Rh2LiGe (Fm-3m, no. 225) / DFT (PBEsol) / room-temperature resistivity: 3.4 μΩ cm
Be3Zr2Si (P-6m2, no. 187) / phonons alone in PBEsol, at 300 K / electron λ_mfp(300 K): 6.5 nm
Lu2WMoN6 (Pc) / r2SCAN+rVV10 / lowest Γ-point optical vibrational wavenumber: 70 cm-1 / ω_max(Γ) with LO–TO splitting: 948 cm-1
CrBaS2 (P4/nmm, no. 129) / DFT (r2SCAN) (remark: the magnetic order is undecided) / largest atomic magnetic moment: 3.31 μB / magnetisation μ0M: 0.00 T / min(E_non-FM) − EFM: -4 meV per magnetic atom
Sr2GeSe4 (Ama2, no. 40), temperature: 300 / DFT (r2SCAN) / maximum directional lattice thermal conductivity at 300 K from the Boltzmann transport equation with r2SCAN: 0.52 W/m-K / lowest directional κL at 300 K (r2SCAN, phonon BTE): 0.46 W/m-K / max-to-min anisotropy ratio of the phonon thermal conductivity at 300 K from r²SCAN BTE calculations: 1.12 / average LTC at 300 K excluding isotope scattering, from r2SCAN Boltzmann transport calculations: 0.50 W/m-K / average frequency-normalised phonon broadening at 300 K at the r2SCAN level: 4.5 % / relative coherence contribution to the lattice thermal conductivity at 300 K (r2SCAN): 35 %
SnSb2As2 (R-3m) / rev-vdW-DF2 / net spin moment: 0.00 μB/atom
2H-NbLiS2, temperature: 300, bands: hse06, carriers: holes, doping: 19 / AMSET without the carriers' screening of phonons (r2SCAN's bands fitted to HSE06's, with spin-orbit coupling) / AMSET thermopower at 300 K for 10¹⁹ cm⁻³ hole doping: 202 uV/K
Ba2NdGaO5 (P21) / r2SCAN, of the electrons alone, at long wavelengths / n: 1.953 / birefringence magnitude: 0.042
LiBr·H2O (Pmma, no. 51) / r2SCAN+rVV10 / net spin moment: 0.00 μB/atom
ThCoGa (P-62m) / DFT (r2SCAN) / calculated band gap: 0.00 eV
Mo2PbO6 (Fm-3m, no. 225) / DFT (PBEsol) / cell volume per atom: 13.0 Å³ per atom
RuMoGe (Pnma, no. 62) / DFT (r2SCAN) / largest atomic magnetic moment: 0.87 μB / magnetisation μ0M: 0.00 T / abs(P(EF)): 0.0 % / min(E_non-FM) − EFM: -26 meV per magnetic atom
cubic magnesium phosphide / DFT (r2SCAN) / cell volume per atom: 21.6 Å³ per atom; vs measured: volume 21.65 Å³/atom (diffraction)
BaPb3SnS5 (R3m) / r2SCAN+rVV10 / electron effective mass: 0.30 m0
Bi2Pd2Ba3S (Cmcm, no. 63) / DFT (r2SCAN) / D_calc: 7.01 g/cm^3 / decomposition energy (negative if stable): 203 meV per atom / cohesive energy Ec: 3.77 eV/atom / DOS at EF: 0.34 per eV per atom
wadeite-type potassium tetrasilicate / r2SCAN+rVV10 / E_f: -2.92 eV/atom; vs measured: K2Si4O9 (triclinic, P-1): formation enthalpy -4315.8 kJ/mol (298 K)
BiIn3Li (Cm, no. 8) / r2SCAN+rVV10 / E_f: -0.12 eV/atom
W3Y2Cs2O13 (P63/mmc, no. 194) / DFT (r2SCAN) (remark: without LO-TO splitting) / ω_max(Γ): 1001 cm-1
magnesium indium selenide (I-4, no. 82) / r2SCAN, of the electrons alone, at long wavelengths / n: 2.419 / birefringence magnitude: 0.053
Ga8MgCs3 (I-4m2, no. 119) / DFT (PBEsol) / E_f: -0.15 eV/atom
InSrGe (Pnma, no. 62) / r2SCAN+rVV10 / net spin moment: 0.00 μB/atom
Al2GeS4 (P-3m1) / hybrid DFT (HSE06) / calculated band gap: 1.93 eV
W3NaSe9 (P1, no. 1) / r2SCAN+rVV10 / spin polarization of the current (negative for minority spin): 0.0 % / r.m.s. velocity on the Fermi surface: 6.25 10⁵ m/s / lowest Drude plasma frequency in any crystal direction: 0.24 eV / resistivity scaling figure of merit ρ0 × λ: 102.7 10⁻¹⁶ Ω m² / ρλ figure of merit along the optimum axis: 35.4 10⁻¹⁶ Ω m² / largest principal plasma frequency: 2.95 eV
TaLaF8 (P422, no. 89) / DFT (r2SCAN) / E_f: -3.87 eV/atom
niobium dioxyfluoride (P4/mmm, no. 123) / hybrid DFT (HSE06) / calculated band gap: 2.38 eV; vs measured: NbO2F (alloy, Pm-3m): band gap 3.2 eV
ζ-Ti4N3 / DFT (PBEsol) / phonon-limited electrical resistivity at 300 K in the lowest-resistivity direction: 43.00 μΩ cm / electrical resistivity anisotropy ratio (max/min): 1.45 / resistivity due to phonon scattering at 77 K, calculated with Ziman's formula: 3.57 μΩ cm / phonon-limited temperature coefficient of resistivity α (300 K): 0.454 % per K / Drude transport lifetime τtr at T = 300 K: 8.2 fs / unscreened plasma energy ħω_p calculated with the PBEsol functional: 3.31 eV
Ar3Hg (P63/mmc, no. 194) / hybrid DFT (HSE06) / calculated band gap: 3.71 eV
Pb2Rb2Si4O11 (P-1, no. 2) / DFT (r2SCAN) / calculated min. direct gap: 4.23 eV
K3TlF4 (Pm-3m) / DD-r2SCANH with spin-orbit coupling / calculated band gap: 6.24 eV
ScCsI3 (P63/mmc, no. 194) / r2SCAN+rVV10 / cell volume per atom: 39.3 Å³ per atom
ZnGaON (P3m1) / DFT (r2SCAN) / largest longitudinal piezoelectric stress constant: 1.10 C/m2 / maximum d33 over all orientations: 5.2 pC/N / maximum longitudinal piezoelectric voltage coefficient: 55.9 mV m/N / max. piezoelectric d_shear over all cuts: 7.3 pC/N / hydrostatic piezoelectric strain constant: 0.5 pC/N / maximum thickness-extensional electromechanical coupling coefficient k_t²: 4.4 %
cadmium(II) chloride (R-3m, no. 166) / r2SCAN+rVV10 with independent particles and HSE06's gap / electronic contribution to the relative permittivity at the independent-particle level: 3.41 / Abbe's number: 38.0 / polarization anisotropy of the absorption onset: 0.35 eV / photovoltaic efficiency limit for an absorber thickness of 500 nm: 0.0 % / abs. coeff. (589 nm): 0.00 per μm